Computed values

Within HSE06 hybrid DFT, AsB6K2Si in R-3m, No. 166 is found to have a calculated band-gap energy of 2.16 eV.
Nb2ReCoB3 in Cmcm was studied in r2SCAN meta-GGA, where its calculated band-gap energy equals 0.00 eV.
When DyVO4 (I41/amd) is measured, the band gap is 3.65 eV (powder, diffuse reflectance). DyVO4 (dysprosium orthovanadate) in I4_1/amd, No. 141 was studied in HSE06 hybrid DFT (remark: 4f levels left out), where its calculated band-gap energy equals 4.48 eV.
In the lab, ZnO2 (Pa-3) shows a band gap of 4.6 eV (nanostructure, optical absorption). ZnO2 (zinc dioxide) in Pa-3, No. 205 was studied in r2SCAN+U, where its calculated band-gap energy equals 2.88 eV.
YPS4 (yttrium thiophosphate) in P2_1/c, No. 14 was studied in HSE06 hybrid DFT, where its calculated band-gap energy equals 3.45 eV.
Within r2SCANh, AgF4Na in I4/mcm, No. 140 is found to have a calculated band-gap energy of 2.96 eV.
Within r2SCAN meta-GGA, Ge3InN5 in Cc, No. 9 is found to have a calculated band-gap energy of 1.71 eV.
Cd4O3Te in P-43m, No. 215 was studied in r2SCAN meta-GGA, where its calculated band-gap energy equals 0.00 eV.
Re(NH3)2O(OH)2·2H2O in P2_1/c, No. 14 was studied in HSE06 hybrid DFT, where its calculated band-gap energy equals 2.05 eV.
Ag4CdF16K2 in P422, No. 89 was studied in HSE06 hybrid DFT, where its calculated band-gap energy equals 3.74 eV.
HfN4Zr2 in C2/m, No. 12 was studied in r2SCAN meta-GGA, where its calculated band-gap energy equals 1.18 eV.
Within DD-r2SCANH with spin-orbit coupling, CuMgZnInSe4 in I-4 is found to have a calculated band-gap energy of 1.83 eV.
Ge3O8Sr2 in C2/m, No. 12 was studied in r2SCAN meta-GGA, where its calculated band-gap energy equals 3.51 eV.
Within r2SCAN meta-GGA, MoNTa in P4/nmm, No. 129 is found to have a calculated band-gap energy of 0.00 eV.
Within HSE06 hybrid DFT, YBO3 (yttrium orthoborate) in R-3c, No. 167 is found to have a calculated band-gap energy of 7.08 eV.
Within r2SCAN meta-GGA, BaPt2O5 in P-3m1 is found to have a calculated band-gap energy of 0.88 eV.
MgSe3Zn2 in Imm2, No. 44 was studied in HSE06 hybrid DFT, where its calculated band-gap energy equals 2.77 eV.
Within HSE06 hybrid DFT, AuInO4Zn2 in P6_3/mmc, No. 194 is found to have a calculated band-gap energy of 1.28 eV.
Ba5C2CuO2 in Cm, No. 8 was studied in r2SCAN meta-GGA, where its calculated band-gap energy equals 0.00 eV.
Experiment gives CsAu (Pm-3m) an optical gap of 2.6 eV (optical absorption). CsCl-type caesium auride in Pm-3m, No. 221 (start: r²SCAN) was studied in GW (G0W0@r2SCAN), where its calculated band-gap energy equals 2.42 eV.
Within HSE06 hybrid DFT, Al3BiTe3 in Cm, No. 8 is found to have a calculated band-gap energy of 1.49 eV.
Within r2SCAN+U, CoB2O4 (cobalt metaborate) in P1, No. 1 is found to have a calculated band-gap energy of 2.99 eV.
Measurements on SiO2 (phase not stated) find a band gap of 9.0 eV (300 K). SiO2 (silicon(IV) oxide) in Cmc2_1, No. 36 was studied in HSE06 hybrid DFT, where its calculated band-gap energy equals 7.66 eV.
MgNb in C2/m, No. 12 was studied in r2SCAN meta-GGA, where its calculated band-gap energy equals 0.00 eV.